Simulation summary

rhombohedral Li2PtSi2 (R-3m), wavelength: 633, thickness: 10 by r2SCAN meta-GGA => CIELAB chroma C*_ab 5, solar absorptance of a flat surface 47 %, luminous transmittance T_lum at a film thickness of 10 nm 25 %, width of the spectral range with hyperbolic behavior 0.00 eV
scheelite-type zirconium orthosilicate by r2SCAN meta-GGA => ρ_calc 5.15 g/cc, decomposition energy (negative if stable) 69 meV/atom, atomization energy per atom 6.97 eV per atom [expt.: density 5.19 g/cm³ (scheelite type)]
orthorhombic calcium gallium sulfide (Cccm) by HSE06 hybrid DFT => theoretical band-gap energy 3.78 eV [expt.: CaGa2S4 (orthorhombic, Fddd): band gap 4.2 eV]
trigonal CaB6N6H2 (P3) by r2SCAN+rVV10 => heat of formation -1.16 eV per atom
hexagonal Zr2N2Se (P6_3/mmc), temperature: 300 by Boltzmann equation in r2SCAN => κ_l,avg (300 K, phonon BTE, r2SCAN) 18.25 W m⁻¹ K⁻¹, minimum over directions of the r2SCAN lattice thermal conductivity (LTC) at 300 K 12.21 W m⁻¹ K⁻¹, lattice thermal conductivity anisotropy κ_max/κ_min at 300 K (r2SCAN) 1.7, average frequency-normalised phonon broadening at 300 K at the r2SCAN level 0.9 %, off-diagonal fraction κ_OD/κ_L at 300 K (BTE, r2SCAN) 1 %
Hf3TiN2Cl4 (Pm) by r2SCAN+rVV10 => solar absorptance of a flat surface 52 %, plasmonic quality factor −ε_1/ε_2 at 633 nm 0.00, power reflection coefficient at 633 nm 47 %, polarization-dependent reflectance difference (633 nm) 23 points
La2UO6 (Immm) by r2SCAN meta-GGA => cell volume per atom 14.1 Å^3/atom
triclinic Na3Hg6Sn4F23 (P1) by r2SCAN meta-GGA => ρ_calc 6.00 g/cc, decomposition energy (negative if stable) 29 meV/atom, atomization energy per atom 3.42 eV per atom
tetragonal LiBiSb2 (P4/nmm) by r2SCAN+rVV10 => heat of formation -0.15 eV per atom
rhombohedral TlSmS2 (R-3m) by a fit to the RPA's screening (on r2SCAN's bands) => inverse screening length μ 1.22 Å⁻¹
rhombohedral Bi2PoTe2 (R-3m) by rev-vdW-DF2 => net magnetic moment μ 0.00 μB per atom
tetragonal Sr2Cd (I4/mmm) by r2SCAN meta-GGA => net magnetic moment μ 0.00 μB per atom
Th2PPo (R-3m) by r2SCAN+rVV10 => theoretical band-gap energy 0.00 eV
scheelite-type thallium(I) perrhenate by r2SCAN+rVV10 => min. optical phonon freq. (Γ point) 40 cm⁻¹, ω_max(Γ) with LO–TO splitting 985 cm⁻¹, smallest eigenvalue of the total (electronic + ionic) static dielectric tensor 9.09
rhombohedral LuSbO3 (R3m), gap: G0W0 by the Bethe-Salpeter equation (on r2SCAN's bands) => S_1 exciton binding energy (BSE) 0.615 eV, E(first bright exciton) − E(S_1) 0.000 meV, total oscillator strength of the first bright excitonic transition 3.73 per nm³, polarization-maximized oscillator strength of the lowest bright excitonic transition 5.6 per nm³, E(S_1) − E(T_1) 548.0 meV
LuAlC (Cmcm) by r2SCAN meta-GGA => cell volume per atom 16.6 Å^3/atom
orthorhombic NbRhGe (Pnma) by r2SCAN meta-GGA => root-mean-square band velocity at E_F 2.82 10⁵ m/s
Sr2CuInO3S (P4/nmm) by HSE06 hybrid DFT => theoretical minimum direct band gap 2.01 eV [expt.: band gap 2.29 eV (powder, diffuse reflectance)]
tetragonal Li2AgSn2 (I4_1/amd) by GGA-PBEsol => ρ(300 K) for 8 nm × 8 nm wire 36.6 micro-ohm cm
rhombohedral potassium tricyanomethide (R-3c) by r2SCAN meta-GGA => total (electronic + ionic) dielectric constant 4.9
monoclinic NiBi6Br (Cm) by r2SCAN+rVV10 => cell volume per atom 31.3 Å^3/atom
cubic LuRhH6 (F-43m) by r2SCAN meta-GGA => net magnetic moment μ 0.00 μB per atom
orthorhombic Ag3GeS3Cl (Cmc2_1) by r2SCAN, an upper bound => energy barrier for polarization reversal 102.4 meV/atom
tetragonal Li2NiP2 (I-4m2) by r2SCAN meta-GGA => slope of wavenumber versus pressure for the highest mode at the Brillouin zone centre 7.72 cm⁻¹ per GPa, −∂ln ω/∂ln V of the highest-frequency phonon at Γ 1.16, pressure slope dν/dP of the highest-wavenumber Raman band 7.72 cm⁻¹ per GPa, min. mode Gruneisen parameter at Γ (wavenumbers over 50 cm⁻¹) 1.14, B (hydrostatic compression) 81 GPa